Simulation summary

Q: What does DFT (r2SCAN) give for the (001) facet of TiMoN$_2$ in Pmmn, orthorhombic?
A: The r2SCAN-calculated fluorine adsorption energy ΔE_F is -1.631 eV.

In experiments on BaCa(CO3)2 (P321), the density is 3.75 g/cm³ (paralstonite).
Task: estimate the DFT (r2SCAN) result for paralstonite BaCa(CO$_3$)$_2$.
Answer: theoretical density 3.70 g/cm3, E$_{compound}$ − E$_{competing}$ phases 0 meV/atom and cohesive energy of the solid 6.08 eV atom⁻¹

Q: What does DFT (r2SCAN) give for Nb4SiC2 in P63/mmc?
A: The magnetic moment is 0.00 μ_B/atom.

Task: estimate the r2SCAN+rVV10 result for Pb$_{15}$NbTe$_{24}$ in P1, triclinic.
Answer: largest site-resolved magnetic moment 0.79 μ_B and saturation magnetic polarisation J$_s$ 0.01 T

Q: What does r2SCAN+U give for ZrMoO$_4$ in I4$_1$/amd, tetragonal?
A: The E$_{form}$ is -2.90 eV atom⁻¹.

Task: estimate the RPBE result for the (10-10) facet of RhAuSn$_2$ in P-3m1, trigonal.
Answer: energy of oxygen adsorption with the revised Perdew–Burke–Ernzerhof (RPBE) functional 1.24 eV, CO adsorption energy (RPBE) -0.72 eV and energy of adsorption of O minus that of CO using the Hammer–Hansen–Nørskov revised PBE (RPBE) functional 1.97 eV

Task: estimate the r2SCAN+rVV10 result for Y$_3$SbTe$_2$ in C2/m, monoclinic.
Answer: compression modulus 66 GPa

Q: What does r2SCAN+rVV10 give for BaAgBi in P6$_3$/mmc, hexagonal?
A: The magnetic moment is 0.00 μ_B/atom.

Task: estimate the DFT (r2SCAN) result for Cs$_3$BaEu$_4$Mo$_8$O$_{32}$ in F222, orthorhombic.
Answer: modulus of rigidity 19 GPa and Young's modulus E 50 GPa

Task: estimate the RPA on RPBE's orbitals, for r2SCAN's lowest face result for TiGeO$_4$ in Cmmm, orthorhombic.
Answer: surface energy γ (RPA) 0.86 J m-2

Task: estimate the DFT (r2SCAN) result for FeNi12Si3 in P4/mmm.
Answer: computed electronic band gap 0.00 eV

Q: What does the study of doping limits (r2SCAN, against HSE06's band edges) give for rhombohedral BaTiO3 in R3m?
A: The p-type pinning energy relative to the VBM is 1.04 eV and the depth of the n-type pinning level below the bottom of the conduction band is -0.58 eV.

Task: estimate the DFT (r2SCAN) result for Cd$_5$Te$_4$S in R3m, rhombohedral.
Answer: magnetic moment 0.00 μ_B/atom

Experiment gives Cs3BP2 (C2/c) a volume of 36.78 Å³/atom (diffraction).
Task: estimate the DFT (r2SCAN) result for Cs$_3$BP$_2$ in C2/c, monoclinic.
Answer: cell volume per atom 37.3 Å³/atom

Task: estimate the hybrid DFT (HSE06) result for GaAl$_3$As$_4$ in P-43m, cubic.
Answer: E$_{form}$ -0.57 eV atom⁻¹

Task: estimate the DFT (r2SCAN) result for the (100) surface of Sc5VRu6 in Cmmm.
Answer: specific surface energy 2.12 J m-2

Q: What does r2SCAN+rVV10 give for the (010) facet of La$_5$Sb$_4$Br in Immm, orthorhombic?
A: The specific surface energy is 0.65 J m-2.

Q: What does r2SCAN+rVV10 give for the (110) surface of Na2Sn2Se3 in I213 (remark: may be polar)?
A: The specific surface energy is 0.48 J m-2.

Q: What does band alignment in G0W0 (on r2SCAN's bands) give for the (121) facet of perovskite SmInO$_3$ (remark: about 0.6 eV more on a face of like energy; 4f levels left out)?
A: The G0W0 electron injection barrier from rutile TiO$_2$ at the most stable face is 1.70 eV.

Q: What does DFT (r2SCAN) give for CdPuO4 in Cmmm?
A: The largest site-resolved magnetic moment is 1.94 μ_B, the saturation magnetic polarisation J$_s$ is 0.00 T and the energetic preference for ferromagnetism over the lowest-lying alternative ordering is -2 meV per magnetic atom.

Task: estimate the DFT (r2SCAN) result for BaCa$_2$RuO$_5$ in Immm, orthorhombic.
Answer: E$_{form}$ -2.55 eV atom⁻¹

Task: estimate the DFT (r2SCAN) result for the (102) facet of NbBe$_4$ in I4/mmm, tetragonal.
Answer: specific surface energy 3.04 J m-2

Task: estimate the r2SCAN+rVV10, against HSE06's band edges result for Mn replacing Bi in Bi$_4$As$_2$Se$_3$ in P-3m1, trigonal.
Answer: acceptor ionization energy 0.18 eV and trap depth of the deepest defect level, relative to the nearest band edge 0.18 eV

Task: estimate the the study of adsorption in HSE06+D4 (starting from r2SCAN's structures) result for the (010) facet of Cd$_2$ZnO$_3$ in Cmc2$_1$, orthorhombic (remark: at this coverage).
Answer: energy change on hydrogen adsorption using the HSE06 hybrid functional with Grimme's D4 dispersion -0.75 eV

Q: What does r2SCAN+rVV10 give for In$_{31}$IrTe$_{16}$Se$_{32}$ in Cm, monoclinic?
A: The magnetic moment is 0.00 μ_B/atom.

Task: estimate the r2SCAN+rVV10 result for the (001) surface of BiTiO3Br in C2/m.
Answer: specific surface energy 0.18 J m-2

Task: estimate the DFT (r2SCAN) result for ZnTi3B4 in Pmmm.
Answer: cell volume per atom 10.1 Å³/atom

Q: What does DFT (r2SCAN) give for LaCu$_4$Al in Cmmm, orthorhombic?
A: The E$_{form}$ is -0.28 eV atom⁻¹.

Task: estimate the a search for hops corrected in HSE06 (with a learned potential, which alone relaxed some or all structures) result for Dy$_2$O$_2$(CO$_3$) in Cmcm, orthorhombic (ion: Cu, by: interstitial, directions: 1).
Answer: HSE06 migration barrier of interstitial Cu along the lowest-energy path 1.022 eV

Q: What does DFT (r2SCAN) give for Ta$_4$ReAs$_4$ in I4/m, tetragonal?
A: The E$_{form}$ is -0.53 eV atom⁻¹.

Task: estimate the DFT (r2SCAN) result for Mn6GeSi in C2/m.
Answer: compression modulus 80 GPa

Q: What does DFT (r2SCAN) give for the (101) facet of Zr$_2$V$_2$C$_3$ in C2/m, monoclinic?
A: The specific surface energy is 2.34 J m-2.